First-principles data

compound; symmetry; system; theory; result; expt.
Rb2SrZn2S4; C2/m; -; vdW-DF2; atomic volume 29 Å^3/atom; -
Cd2Be4Se3Te3; P3m1; -; DFT-PBEsol; computed bandgap energy 0.5 eV; -
Zn2TlCsP2; P-3m1; -; DFT-r2SCAN; atomic volume 26 Å^3/atom; -
Zr2S3; C2/m; -0.75% uniaxial strain along [100]; GFN1-xTB (tight binding); atomic volume 22 Å^3/atom; -
C9H5N; P-1; +3% biaxial strain in the (010) plane; r²SCAN+rVV10; atomic volume 11 Å^3/atom; unstrained C9H5N (P-1): volume 11.28 Å³/atom (120 K, diffraction)
C12H12O4; C2/m; at 4.5 GPa; rVV10; atomic volume 7 Å^3/atom; C12H12O4 (C2/m) at ambient pressure: volume 9.20 Å³/atom (293 K, diffraction)
Al9NiRu2Ta4; P4mm; -4.5% biaxial strain in the (001) plane; r²SCAN+SOC; "DOS near E_F (about ±0.4 eV) 0.555 states/eV per atom; E(ε) − E(0) 41.10 meV/atom; direction-averaged in-plane stress σ_ip (positive for tension) -10.75 GPa"; -
LaBaNaBr6; P3; +1% biaxial strain in the (0001) plane; DFT-r2SCAN; computed bandgap energy 3.6 eV; -
rutile vanadium dioxide; -; +1.5% uniaxial strain along [110]; DFT-r2SCAN; "a-axis lattice constant 4.580 angstrom; unit cell dimension c 2.823 angstrom; density ρ 4.651 g cm⁻³; average nearest-neighbor distance ⟨d_NN⟩ 1.914 angstrom; minimum first-shell distance around O 1.909 angstrom; longest O bond length in the first coordination shell 1.962 angstrom"; "unstrained VO2 (VO2 (R), rutile, P42/mnm): a = 4.53, c = 2.869 Å (polycrystal); unstrained VO2 (tetragonal, P42/mnm): density 4.65 g/cm³ (theoretical density)"
Mg4La3Sr; I41/amd; -; r²SCAN+SOC; DOS near E_F (about ±0.4 eV) 1.006 states/eV per atom; -
PtTa; Pm-3m; on the lattice of TaCo; DFT-PBEsol; "DOS near E_F (about ±0.2 eV) 1.122 states/eV per atom; average band velocity magnitude at E_F 5.716 10⁵ m/s; c11 271.8 GPa; c12 621.1 GPa; c44 115.1 GPa"; -
Ge2HfSiO8; Pmmm; -; MACE-MPA-0+D3(BJ) (machine-learned potential); bulk modulus B_0 225 GPa; -